Calculations on a neutral missing Sc atom (v_Sc) in Au4ScZn3 (No. 123) (32 atoms per supercell) with HSE06 yield a DOS within ~0.4 eV of EF of 0.300 states/eV per atom.
With r²SCAN+D3(BJ)-ATM, we obtain for N4Ti3V2 (No. 12) a formation enthalpy of -1.7 eV per atom.
With HSE06, we obtain for the (100) facet of CaCoGe2Ni (No. 119) (t_film = 5.9 Å) a net spin moment of 0.3 Bohr magnetons per atom.
Calculations on the (110) facet of FePdPt4 (No. 123) (t_film = 7.7 Å) with r²SCAN yield a DOS within ~0.2 eV of EF of 0.953 states/eV per atom, a spin polarization near EF of -22.93 % and a maximum site-projected spin moment of 3.565 μB.
With GGA-PBEsol, we obtain for the (001) facet of Cr2O6Re (No. 136) (t_film = 9.0 Å) an E_vac − EF of 3.8 eV.
Calculations on the (001) facet of ordered HfTa0.5Nb0.5Ge (No. 71) (t_film = 22.0 Å) with HSE06 (remark: doubtful: it includes the strain energy of another functional's geometry) yield a surface energy of 2.0 J/m2.
Calculations on Mo-site vanadium in scheelite-type CaMoO4 (1 out of 8) with r²SCAN yield a theoretical largest spacing between adjacent energy levels near the Fermi level of 3.520 eV and a theoretical gap between the highest occupied and lowest unoccupied levels of 0.000 eV. In the lab, undoped CaMoO4 (I41/a) shows a band gap of 3.87 eV (powder, optical band gap).
With HSEsol, we obtain for the (10-10) facet of Co5Mo (No. 189) (t_film = 7.5 Å) a net spin moment of 1.6 Bohr magnetons per atom.
Calculations on CuScSrTe3 (No. 11) with optB88-vdW yield an average electron effective mass of 0.63 m0.
Calculations on the (11-20) facet of BiGeLiTe3 (No. 156) (t_film = 6.4 Å) with HSE06 yield an electron affinity χ of 4.0 eV.
Calculations on a neutral In-on-Nb antisite (site 2 of 2) in Nb4NiInC2 (P-6m2) (32-atom cell) with r²SCAN+rVV10 yield a DOS within ~0.4 eV of EF of 0.481 states/eV per atom.
Calculations on the (010) surface of Ge3SiC (Cm) (5.5 Å film) with GGA-PBEsol yield an ionization potential of 4.6 eV.
Calculations on PbS2 (No. 58) with evGW0@PBEsol yield a theoretical Eg^dir of 1.486 eV.
Calculations on Al substituting for Ge in HfTi9Ge6 (P312) (1 in 12) with SOGGA yield a DOS within ~0.4 eV of EF of 0.761 states/eV per atom.
With GGA-PBEsol, we obtain for a sheet of WMoS3Se a theoretical largest spacing between adjacent energy levels near the Fermi level of 1.800 eV and a theoretical gap between the highest occupied and lowest unoccupied levels of 1.800 eV.
With GGA-PBEsol, we obtain for the (010) facet of Sn5SrTe6 (No. 12) (t_film = 13.5 Å) an electron affinity χ of 4.3 eV.
With PET-OMat-S (machine-learned potential), we obtain for ordered Ba2CdAs1.5P0.5 (No. 8) a B0 of 37 GPa.
Calculations on Fe12Hf2P7 (No. 174) with r²SCAN (remark: doubtful) yield a DOS within ~0.4 eV of EF of 0.539 states/eV per atom, a spin polarization near EF of -27.78 % and a maximum site-projected spin moment of 2.047 μB.
Calculations on the (110) facet of Co2Ni2Pt (No. 139) (t_film = 3.6 Å) with r²SCAN yield an average nearest-neighbour interatomic distance of 2.371 angstrom, a slab thickness d between the centres of the outermost atoms of 1.959 angstrom and a minimum interatomic distance of 2.331 angstrom.
Calculations on Te substituting for P in rock-salt InP (Fm-3m) (1 in 27) with r²SCAN+rVV10+SOC (remark: doubtful) yield a DOS within ~0.4 eV of EF of 0.372 states/eV per atom.
Calculations on the (101) facet of Co2Rh (No. 129) (t_film = 10.0 Å) with GGA-PBEsol yield a surface energy of 2.7 J/m2.
Calculations on CuPd8 (No. 139) with GGA-PBEsol yield a min. optical phonon freq. at Γ (imag. as negative) of 121.2 cm^-1.
With r²SCAN, we obtain for CuPd9Zr2 (No. 123) a cell parameter a of 3.977 angstrom and a unit-cell edge length c of 11.72 angstrom.
Calculations on Al-site Sb (Sb_Al) in γ′-AlNi3 (1 out of 8) with optB88-vdW (remark: doubtful: the average over energy may be far from the value at the Fermi level itself, and can even change the other way) yield a spin polarization near EF of -18.01 %.